orthorhombic Mg3Cd3Zn2O8 (No. 25), (001) in-plane biaxial strain of +1.5% by MACE-MPA-0 (machine-learned potential) → volume per atom 11.5 Å^3/atom
monoclinic Ga4PAs2Sb (No. 6), (001) in-plane biaxial strain of -1.2% by GGA-PBE → volume per atom 24.0 Å^3/atom
trigonal lanthanum oxyselenide (No. 164), +2% uniaxial deformation along [0001] by GGA-PBEsol → volume per atom 20.3 Å^3/atom [expt.: unstrained La2O2Se (P-3m1): volume = 20.44 Å³/atom (diffraction)]
rhombohedral Ga6AlN3As4 (No. 160) by PBE+D3(BJ) → volume per atom 17.9 Å^3/atom
monoclinic HfSnSe3Te (No. 8), (100) in-plane biaxial strain of +1% by PBE+D3(BJ) → volume per atom 27.0 Å^3/atom
tetragonal LiLaSb2O7 (No. 119), (001) in-plane biaxial strain of -4.5% by LDA → volume per atom 12.9 Å^3/atom
trigonal Ru3Co6Cu5 (No. 156), -1% uniaxial deformation along [0001] by PET-OMat-S (machine-learned potential) → volume per atom 11.9 Å^3/atom
orthorhombic TlTaO4 (No. 36) by MACE-MPA-0 (machine-learned potential) → volume per atom 14.5 Å^3/atom